{"formula": "thortveitite-type Mg2As2O7", "sg": "C2/m", "xc": "r2SCAN meta-GGA", "formation energy from the elements [eV/atom]": -2.05}
{"formula": "NaZr2Te3", "sg": "R3m", "xc": "r2SCAN meta-GGA", "formation energy from the elements [eV/atom]": -1.07}
{"formula": "Mg2TiB6", "sg": "P6/mmm", "xc": "r2SCAN meta-GGA", "lowest principal value of ρe-ph at 300 K from the r2SCAN functional [μΩ·cm]": 8.34, "resistivity anisotropy ρ_max/ρ_min (r2SCAN)": 1.69, "Ziman resistivity ρe-ph at T = 77 K (r²SCAN) [μΩ·cm]": 0.17, "temperature coefficient of resistivity (TCR) due to electron-phonon scattering at 300 K [% per K]": 0.615, "Drude momentum relaxation time at T = 300 K calculated with r²SCAN [fs]": 19.9, "plasma energy ħω_p (r2SCAN) [eV]": 5.04}
{"formula": "L21 LuCu2In", "xc": "r2SCAN meta-GGA", "V/N [Å³/atom]": 17.1, "lab value": "volume 17.24 Å³/atom (diffraction)"}